Simulation summary

Calculations on cubic C (carbon) (Fd-3m, No. 227) with HSE06@PBE yield a calculated band gap of 5.23 eV. Experiment gives it a band gap of 5.5 eV (diamond).

With B3LYP, we obtain for rutile TiO2 (P42/mnm) (+0.75% biaxial strain in the (001) plane) a calculated band gap of 3.64 eV. As measured, unstrained TiO2 (rutile, P42/mnm) has a band gap of 3.03 eV (bulk).

Calculations on orthorhombic TiTaO4 (Cmmm, No. 65) (biaxial ε∥ = +0.5%, (100) plane) with PBEsol yield a calculated band gap of 0.00 eV.

With HSE06, we obtain for monoclinic Ga2Al2As3Sb (Pm, No. 6) (lattice fixed to that of Ga2Al2P3Sb) a calculated band gap of 1.31 eV.

With r2SCAN, we obtain for rock-salt hafnium monocarbide (shear strain of +3.38% between the [001] and [110] directions) a calculated band gap of 0.00 eV.

Calculations on tetragonal Fe5Pt2Ni3 (P4/mmm, No. 123) (+1% biaxial (001) strain at constant perpendicular cell length) with PBEsol yield a calculated band gap of 0.00 eV.

With HSE06, we obtain for orthorhombic FeSbO4 (iron(III) antimonate) (F222, No. 22) a calculated band gap of 4.04 eV.

Calculations on trigonal ordered Sn1.5Ge0.5C (P3m1, No. 156) (-3.6% biaxial (0001) strain at constant perpendicular cell length) with revPBE+D3(BJ) yield a calculated band gap of 0.00 eV.

Calculations on rhombohedral Zn2PBr (R3m, No. 160) with rev-vdW-DF2 yield a calculated band gap of 0.00 eV.

Calculations on monoclinic ordered MgS0.25Se0.75 (Pm, No. 6) (-3.6% [001] uniaxial strain, lateral dimensions fixed) with PBEsol yield a calculated band gap of 2.73 eV.

Calculations on monoclinic HgBiO2 (P2_1/m, No. 11) with PBE+D3(BJ) yield a calculated band gap of 0.00 eV.

With PBEsol, we obtain for tetragonal Mn2Co3Ni3 (P-4m2, No. 115) (+1% strain applied along the [001] axis) a calculated band gap of 0.00 eV.